GGA-PBEsol run on La4As2TeS (Imma), (110) surface, 12.2 Å film finished: surface formation energy = 0.58 J m⁻²
MACE-MPA-0 (machine-learned potential) run on hexagonal Zr2VFe3 (P6_3/mmc) finished: C44 = 20.94 GPa, Voigt-Reuss-Hill Poisson ratio ν_VRH = 0.366, polycrystalline P-wave velocity = 5.357 km s⁻¹, polycrystalline transverse sound velocity = 2.464 km s⁻¹, θD from the mean sound velocity = 335.2 K
HSE run on scheelite-type LuVO4 (I4_1/a), Dy_Lu, 25% Dy doping (remark: doubtful) finished: theoretical largest energy gap near the Fermi level = 4.174 eV, theoretical energy gap between occupied and unoccupied states = 4.174 eV [experiment: undoped LuVO4 (I41/amd): band gap = 3.76 eV (optical absorption)]
GGA-PBEsol run on tetragonal Ru5Co4Ni (P4/m) (remark: doubtful) finished: net magnetic moment μ = 0.35 μB per atom